LiBeBO3 (P-1): theory against experiment

### Volume
| source | value | notes |
|---|---|---|
| PBE | 8.74 Å³/atom | calculated |
| r2SCAN | 8.42 Å³/atom | calculated |
| PBE0 | 8.47 Å³/atom | calculated |
| PET-OMat-S (machine-learned potential) | 8.772 Å³/atom | calculated |
| r2SCAN+rVV10 | 8.32 Å³/atom | calculated |
| PBEsol | 8.463 Å³/atom | calculated |
| experiment | 8.54 Å³/atom | 293 K, diffraction |